Within DFT-r2SCAN, In<sub>3</sub>BP<sub>4</sub> [Amm2, #38] is found to have a volume of 21.9 Å³/atom.

NaAgI<sub>6</sub> [P-1, #2] (-0.75% (001) biaxial strain) was studied in DFT-PBEsol, where its volume equals 40.7 Å³/atom.

AuCuZn<sub>2</sub> [Pmmn, #59] was studied in vdW-DF3-opt1, where its volume equals 14.0 Å³/atom. As measured, AuCuZn2 (Fm-3m) has a volume of 14.26 Å³/atom (diffraction).

MgCd4S3Te2 [R3m] (+1.5% uniaxial strain along [0001]) was studied in DFT-HSE06, where its volume equals 29.0 Å³/atom.

Within DFT-PBEsol, Co5Al [P4/mmm] is found to have a volume of 10.8 Å³/atom.

CsCdBiBr6 [P312] was studied in DFT-PBEsol, where its volume equals 40.5 Å³/atom.

Within DFT-PBEsol, Sc<sub>3</sub>RhCu<sub>2</sub>Al<sub>3</sub> [P-62m, #189] is found to have a volume of 16.6 Å³/atom.

Within PET-OMat-S (machine-learned potential), YSc<sub>2</sub>Pd<sub>3</sub> [P4/mmm, #123] (at 5 GPa) is found to have a volume of 18.5 Å³/atom.

Within DFT-r2SCAN, MnBiO3 [Pm-3m] is found to have a volume of 11.6 Å³/atom.

ordered ZrIn<sub>0.5</sub>Al<sub>0.375</sub>Ga<sub>0.125</sub> [I4/mmm, #139] was studied in DFT-PBEsol, where its volume equals 20.0 Å³/atom.

In<sub>2</sub>Al<sub>5</sub>P<sub>4</sub>As<sub>3</sub> [R3m, #160] was studied in GFN1-xTB (tight binding), where its volume equals 22.8 Å³/atom.

Within PET-OMat-S (machine-learned potential), NbCo<sub>3</sub>B<sub>2</sub> [P6/mmm, #191] is found to have a volume of 9.9 Å³/atom.

Within DFT-r2SCAN, Na2SnBrI3 [I4mm] (at 1.5 GPa) is found to have a volume of 39.6 Å³/atom.

wurtzite ZnPo (+3% (0001) biaxial strain) was studied in DFT-HSE06, where its volume equals 33.5 Å³/atom. In the lab, unstrained ZnPo (F-43m) shows a volume of 31.39 Å³/atom (diffraction).

MgIrCuZn [Pmmm, #47] was studied in DFT-r2SCAN, where its volume equals 13.8 Å³/atom.

Within PET-OMAD-S (machine-learned potential), Sn4Si7C [Pm] is found to have a volume of 22.0 Å³/atom.

Pt<sub>2</sub>NiSi [Fmmm, #69] was studied in DFT-PBEsol, where its volume equals 13.1 Å³/atom.

Hg3MgS2Se2 [Cmm2] was studied in DFT-PBEsol, where its volume equals 26.4 Å³/atom.

Within HSEsol, VMoPt<sub>8</sub> [P4/m, #83] is found to have a volume of 14.5 Å³/atom.

CrBi4Te7 [C2/m] (-1.6% biaxial strain in the (010) plane) was studied in DFT-r2SCAN, where its volume equals 33.5 Å³/atom.

Y2H2BrI3 [P3m1] (P3m1 order with 20% unlike pairs) was studied in rev-vdW-DF2, where its volume equals 25.2 Å³/atom.

Within DFT-PBEsol, La<sub>4</sub>Te<sub>3</sub> [R-3m, #166] is found to have a volume of 34.5 Å³/atom.

Zr<sub>4</sub>Pt<sub>7</sub>Ge<sub>6</sub> [Im-3m, #229] (at 2.5 GPa) was studied in DFT-r2SCAN, where its volume equals 16.7 Å³/atom.

Ba<sub>2</sub>AgAu<sub>4</sub>Sb<sub>3</sub> [P-4m2, #115] was studied in MACE-MPA-0 (machine-learned potential), where its volume equals 26.8 Å³/atom.